Simulation summary

At the LDA level, face-centered cubic Ir shows an atomic volume of 13.8 Å³ per atom. In experiments on Ir (Fm-3m), the volume is 14.15 Å³/atom (diffraction).

At the BEEF-vdW level, Be3Al2Si6O18 [P6/mcc] shows an atomic volume of 12.0 Å³ per atom. Experimentally, it has a volume of 11.63 Å³/atom (diffraction).